Computed values

formula; symmetry; theory; volume [Å³ per atom]; measured
titanium tantalum tungsten silicide (Ti₂TaWSi₄); No. 25; r²SCAN; 14.9; -
Mg₂GeSe₄; No. 5; optB88-vdW; 27.0; -
barium indium oxide (Ba₃In₂O₆); No. 139; SevenNet-l3i5 (machine-learned potential); 18.1; volume = 17.33 Å³/atom (diffraction)
ordered PbSe₀.₈Te₀.₂; No. 12; GGA-PBEsol; 29.2; -
LiSbS₂; No. 11; GGA-PBE; 21.9; -
platinum nickel silicide (PtNiSi₂); No. 26; GGA-PBE; 13.8; -
Al₃As₂Sb; No. 44; PET-OMat-S+D3(BJ) (machine-learned potential); 24.7; -
intermetallic CoPd₂Ni₃; No. 38; GGA-PBE; 12.5; -